{"formula": "alpha-calcium dihydride", "case": "under biaxial strain of -1.6% in the (010) plane", "xc": "GGA-PBE", "remark": "doubtful: the result may have an error that comes from the set-up or the analysis", "effective mass of electrons [m₀]": 0.74}
{"formula": "bismuth trioxide", "sg": "P-3m1", "case": "under 1.5 GPa", "xc": "GGA-PBE", "lowest Γ-point phonon frequency excluding acoustic modes (imaginary reported as negative) [cm-1]": 39.89}
{"formula": "Fe7 Ge6 Tb4", "sg": "Im-3m", "xc": "GGA-PBE", "E_f [eV/atom]": -0.4}
{"formula": "Ag1 Cl6 Cu5", "sg": "P3m1", "case": "+0.75% uniaxial deformation along [11-20]", "xc": "LDA", "calculated band gap [eV]": 0.4}
{"formula": "platinum ditelluride", "case": "isolated sheet", "xc": "PET-MAD-S 1.6+D3(BJ) (machine-learned potential)", "lowest Γ-point phonon frequency excluding acoustic modes (imaginary reported as negative) [cm-1]": 115.8}
{"formula": "Ge2 O3 Zn1", "sg": "P4mm", "case": "fixed Sn2ZnO3 cell", "xc": "rev-vdW-DF2", "hole effective mass (harmonic mean over directions) [m₀]": 0.884}
{"formula": "3C-SiC", "sg": "F-43m", "case": "+1% biaxial strain in the (001) plane", "xc": "Tersoff (force field)", "strain energy [meV per atom]": 2.672, "half-trace of the in-plane stress tensor (compression negative) [GPa]": 4.091}
{"formula": "L10 CoPt", "sg": "P4/mmm", "case": "at 6 GPa", "xc": "r²SCAN", "magnetic moment [μB/atom]": 1.2, "expt.": "CoPt (P4/mmm) at ambient pressure: net moment 1.2 μB/atom"}
{"formula": "Y2Sc2InN5", "sg": "R3m", "case": "-4.5% biaxial strain in the (11-20) plane", "xc": "AM05", "hole effective mass (harmonic mean over directions) [m₀]": 0.731, "strain energy [meV per atom]": 68.49, "half-trace of the in-plane stress tensor (compression negative) [GPa]": -20.23}
{"formula": "As2 Sb2 Zn4 Zr1", "sg": "P4/mmm", "case": "under biaxial strain of -3% in the (001) plane", "xc": "r²SCAN", "remark": "doubtful", "strain energy [meV per atom]": 16.48}
{"formula": "Ru3PtNi8", "sg": "C2/m", "xc": "GGA-PBEsol", "average nearest-neighbor distance at the 12-coordinate Ru site [angstrom]": 2.541}
{"formula": "B1 C1 Mn1 Sc1", "sg": "P4mm", "xc": "MACE-MPA-0 (machine-learned potential)", "E_f [eV/atom]": -0.3}